{"compound": "W2Ru3Ir3", "space_group": "Pm", "method": "r²SCAN+D3(BJ)-ATM", "electronic DOS in a window of about ±0.4 eV centered on the Fermi energy [states/eV per atom]": 0.502}
{"compound": "ordered AuBr0.5I0.5", "space_group": "P4_2cm", "system": "2D form, 1L", "method": "r²SCAN+D3(BJ)", "⟨dNN⟩ [Å]": 2.527, "out-of-plane distance between the outermost atoms [Å]": 4.203, "lattice constant a [Å]": 5.827, "unit-cell parameter b [Å]": 6.087}
{"compound": "ilmenite-type CaSnO3", "method": "r²SCAN+rVV10", "volume per atom [A^3/atom]": 13.2, "experiment": "volume 13.29 Å³/atom (diffraction)"}
{"compound": "CrTi2Te4", "space_group": "C2/m", "system": "(110) surface, 7.2 Å film", "method": "r2SCAN", "magnetic moment per atom [μB per atom]": 0.86}
{"compound": "Nb2ZnAl3", "space_group": "P63/mmc", "system": "(10-10) surface, 4.4 Å film", "method": "r2SCAN", "electronic DOS in a window of about ±0.2 eV centered on the Fermi energy [states/eV per atom]": 0.939}
{"compound": "Cs4CdFeF8", "space_group": "Cmmm", "method": "MS1", "remark": "doubtful: it includes the strain energy of another functional's geometry", "formation energy from the elements [eV/atom]": -2.52}
{"compound": "Fe4Pt2Pd2Ni", "space_group": "C2/m", "system": "(100) surface plane, slab thickness = 21.5 Å", "method": "HSE06", "theoretical VBM–CBM gap [eV]": 0.00}
{"compound": "ordered In1.5Ga0.5O3", "space_group": "R-3", "system": "Ga-site Ge (site 2 of 2), 1 out of 4", "method": "r2SCAN", "lattice constant a [Å]": 8.948, "lattice parameter c [Å]": 10.64, "average distance from the impurity site to the 6 nearest atoms [Å]": 1.930, "volume change per atom [%]": 0.811}